Sc₇PtBr₁₂ in R3̄ / r2SCAN+rVV10 shifted to the HSE06 gap / refractive index at 589 nm (across c): 2.93 / refractive index at 589 nm (along c): 1.40
NaBi2US6 in R3 / r2SCAN+rVV10 / sizes of spin moments (with spin-orbit coupling, U): 1.08 μB / net spin moment (with spin-orbit coupling): 0.93 μB per formula unit
SnHf₂Na₂Se₆ in C2/m / r2SCAN+rVV10 / energy of formation: -1.3 eV/atom
PbRbSb in P6₃mc / r2SCAN+rVV10 / electron mass (in the ab plane): 0.25 m_e / electron mass (along c): 0.80 m_e
Pt₇ZrSi₂ in I4/mmm / DFT (r2SCAN) / shear modulus: 88.9 GPa / Young's modulus: 237 GPa / Poisson ratio: 0.33 / density: 15.9 g/cm³ / hydrostatic bulk modulus: 234 GPa / universal anisotropy index: 0.45
SnUF₆ in P2/c / r2SCAN+rVV10 / site moments (U): 1.67 μB
NpP₂S₆ in P4₂/m / r2SCAN+rVV10 / nearest neighbours (P–S): 2.01 Å / nearest neighbours (Np–S): 2.74 Å
Ni₂SrAs₂ in P4/nmm / DFT (r2SCAN) / mean Bader charge (Sr): 1.38 e / mean Bader charge (Ni): -0.07 e / mean Bader charge (As): -0.62 e
BiXeF₉ in P1̄ / r2SCAN+rVV10 / nearest neighbours (Xe–F): 1.88 Å / nearest neighbours (Bi–F): 1.98 Å
ZnCrV₂ in P4/mmm / DFT (r2SCAN) / net moment: 0.0 μB/atom
BiPt₂Y₂ in P4/mbm / DFT (r2SCAN) / reflectance (450 nm): 52 % / reflectance (550 nm): 60 % / reflectance (633 nm): 64 % / reflectance (650 nm): 64 %
rock-salt ErSb / r2SCAN+rVV10 / volume: 28 Å³/atom; vs lab value: volume 28.46 Å³/atom (diffraction)